First-principles data

When Mo4InSe8 (F-43m) (+3% uniaxial strain along [110], other dimensions held) is calculated with DFT-PBEsol (remark: doubtful: the cells may differ in a second way, such as a distortion that only some of them made, so their differences needn't come from the stated change), the maximum atom-resolved spin moment is 0.199 Bohr magnetons, the energy relative to the unstrained structure is 3.418 meV per atom and the axial stress under uniaxial loading (tensile positive) is 3.219 GPa.
When LaTe<sub>3</sub> (Cmcm) (+2% [010] uniaxial strain) is calculated with PBE+D3(BJ), the volume per atom is 31.6 Å^3/atom.
We ran PBE+D3(BJ) on Sn<sub>2</sub>S<sub>3</sub>Se (Cm) ((100) plane strained biaxially by +0.75%) and found that its lowest q = 0 optical phonon frequency ν<sub>opt</sub> (minus sign if imaginary) is 65.18 1/cm.
When Al<sub>4</sub>PAs<sub>3</sub> (R3m) is calculated with DFT (LDA) (remark: without LO-TO splitting), the highest-frequency Γ mode without LO–TO splitting is 442 1/cm.
When Al<sub>5</sub>P<sub>3</sub>As<sub>2</sub> (R3m) is calculated with GFN1-xTB (tight binding) (remark: without LO-TO splitting), the highest-frequency Γ mode without LO–TO splitting is 431 1/cm.
When NiSi<sub>2</sub> (Fm-3m) ((001) plane strained biaxially by +1.2%) is calculated with DFT-PBEsol, the DOS within ~0.2 eV of E<sub>F</sub> is 0.306 states/eV per atom and the average band velocity magnitude at E<sub>F</sub> is 6.800 10⁵ m/s.
When Pb<sub>2</sub>SSe (P4/mmm) (+2% [001] uniaxial strain) is calculated with BLYP (remark: without LO-TO splitting), the highest-frequency Γ mode without LO–TO splitting is 83 1/cm.
We ran PET-OMat-S (machine-learned potential) on MnFeBiSrO<sub>6</sub> (R3) (-4.5% [0001] uniaxial strain) and found that its energy relative to the unstrained structure is 15.87 meV per atom and its axial stress under uniaxial loading (tensile positive) is -9.505 GPa.
When CoI2 (P-3m1) is calculated with rev-vdW-DF2, the DOS within ~0.2 eV of E<sub>F</sub> is 0.837 states/eV per atom, the average band velocity magnitude at E<sub>F</sub> is 2.427 10⁵ m/s, the spin polarization ratio near the Fermi energy is 97.16 % and the maximum atom-resolved spin moment is 0.910 Bohr magnetons.
We ran SevenNet-l3i5 (machine-learned potential) on Sn5Si3 (P3m1) and found that its second-order elastic constant C<sub>44</sub> is 13.58 GPa, its Poisson's ratio (Voigt–Reuss–Hill average) is 0.360, its H<sub>V</sub> (empirical estimate) is 2.413 GPa, its longitudinal acoustic velocity (polycrystalline average) is 3.917 km/s, its transverse elastic wave velocity in the polycrystal is 1.833 km/s and its Debye temperature (elastic) is 198.7 K.
When B1 PbTe is calculated with GFN1-xTB (tight binding), the volume per atom is 30.2 Å^3/atom. Experimentally, it has a volume of 33.60 Å³/atom (diffraction).
We ran DFT-PBEsol on SiSn (F-43m) and found that its mass per unit volume is 4.522 g cm⁻³, its mean NN distance is 2.597 Å, its a-axis length is 5.996 Å and its d<sub>min</sub>(Sn–any atom) is 2.597 Å.